Relaxed structures from a DFT study of Na on Ba's site in BaTiO3 (P4mm)

They can include metastable forms and reference structures, such as a clean host or a free molecule. Learned potentials proposed many of the starting structures, and made any amorphous part.

A periodic cell (Ba11NaO36Ti12, charge +1), relaxed in r2SCAN with forces of up to 0.11 eV/Å left:
60
Lattice="-3.972 -7.944 -4.1134 3.972 -7.944 4.1134 -7.944 3.972 4.1134" pbc="T T T"
Na -4.008 -8.008 -3.715
O -3.95 -5.983 -2.116
O -2.005 -7.925 -2.046
Ti -5.865 -5.941 -1.972
Ti -1.925 -9.861 -1.943
Ti -1.954 -5.936 -1.787
O -1.984 -9.905 -0.079
O -5.927 -5.975 -0.115
Ba -3.909 -11.894 0.034
O -5.948 -9.896 -0.04
Ba -7.951 -7.889 0.009
Ba -3.927 -7.901 0.029
O -1.977 -5.925 0.011
Ba -7.895 -3.995 0.033
O -1.978 -1.975 -0.015
Ba -0.005 -11.889 0.061
Ba 0.016 -7.932 0.094
Ba -3.973 -3.939 0.054
Ba 0.032 -3.944 0.085
Ti -5.913 -9.779 1.84
O -1.99 -11.91 2.037
O 1.974 -7.949 2.047
O -7.963 -5.946 2.038
O -5.984 -3.965 2.042
O -8.027 -1.988 1.965
O -4.031 -1.963 2.048
O -0.045 -1.95 2.049
Ti -1.895 -1.922 2.038
O -2.004 -0.004 2.031
O -6.035 -11.825 2.141
O -4.042 -9.892 2.055
O -0.03 -9.914 2.07
O -5.983 -7.954 2.14
O -2.014 -7.918 2.076
O -4.024 -5.942 2.061
O -0.05 -5.942 2.098
O 1.943 -3.954 2.057
O -2.01 -3.945 2.064
O -5.993 0.024 2.053
Ti -1.916 -9.888 2.198
Ti 2.087 -9.828 2.214
Ti -5.907 -5.884 2.214
Ti -1.923 -5.902 2.241
Ti 2.093 -5.918 2.218
Ti -5.917 -1.988 2.171
O -6.254 -10.999 3.361
O -2 -9.911 4.045
O -6.019 -1.977 3.995
O -5.977 2.002 4.045
O 2.036 -5.952 4.056
O -5.961 -5.926 4.054
O -2.018 -5.875 4.111
Ba -3.942 -7.909 4.165
Ba 0.037 -7.903 4.163
Ba -3.98 -3.93 4.164
O -4.038 -1.871 6.013
O -5.985 -8.002 6.11
O -4.012 -5.965 6.166
O -0.058 -5.928 6.15
Ti -1.959 -6.037 6.334

A periodic cell (Ba11NaO36Ti12, charge +1), relaxed in r2SCAN with forces of up to 0.28 eV/Å left:
60
Lattice="-3.972 -7.944 -4.1134 3.972 -7.944 4.1134 -7.944 3.972 4.1134" pbc="T T T"
O -2.103 -8.01 -2.12
O -1.995 -4.001 -2.065
O -4.011 -5.974 -2.033
O -6.074 -7.876 -1.926
Ti -5.914 -6.041 -1.943
Ti -2.013 -5.988 -1.945
O -2.051 -9.921 -0.131
O -1.993 -5.987 -0.095
O -5.947 -5.938 0.041
Ba -7.931 -3.966 0.042
Ba -3.938 -3.986 0.03
Ba -0.001 -4.028 0.019
O -1.947 -1.96 0.045
Ba -3.937 -11.933 0.114
Ba 0.004 -11.94 0.077
Ba -7.947 -7.96 0.081
Ba -3.935 -7.965 0.073
Ba 0.002 -7.94 0.08
O -0.739 -1.681 0.871
O 1.878 -3.916 2.048
O -7.965 -2.044 2.041
O -4.014 -13.865 2.083
O -1.981 -11.879 2.069
O -4.001 -9.933 2.097
O 0.026 -9.929 2.117
O -5.962 -7.938 2.079
O -1.987 -7.934 2.057
Ti -9.728 -5.954 2.14
O -7.93 -5.961 2.1
O -3.979 -5.956 2.065
O -0.012 -5.972 2.084
Ti -5.837 -5.939 2.056
O -5.958 -4.01 2.073
O -1.952 -3.937 2.066
O -4.007 -2.008 2.07
O -5.975 -0.032 2.07
Ti -1.937 -9.959 2.228
Ti -1.897 -5.983 2.223
Ti -6.01 -1.969 2.211
Ti -2.156 -2.02 2.207
Ti -5.92 -9.931 2.251
Ti 2.059 -6.015 2.254
O -1.982 -5.953 4.048
O -5.973 -2.005 4.043
O -1.892 -1.994 4.016
O -5.987 -9.941 4.073
O -1.975 -9.942 4.064
O 2.003 -5.98 4.103
O -5.935 1.97 4.101
Na -7.725 -11.703 4.159
Ba -3.932 -7.955 4.166
Ba 0.022 -7.939 4.191
O -5.937 -5.956 4.166
Ba -3.951 -3.971 4.209
Ti -5.874 -5.938 6.063
O -3.993 -5.982 6.18
O -5.958 -3.964 6.163
O -2.026 -3.967 6.191
O -4.006 -1.948 6.163
Ti -1.973 -5.907 6.385
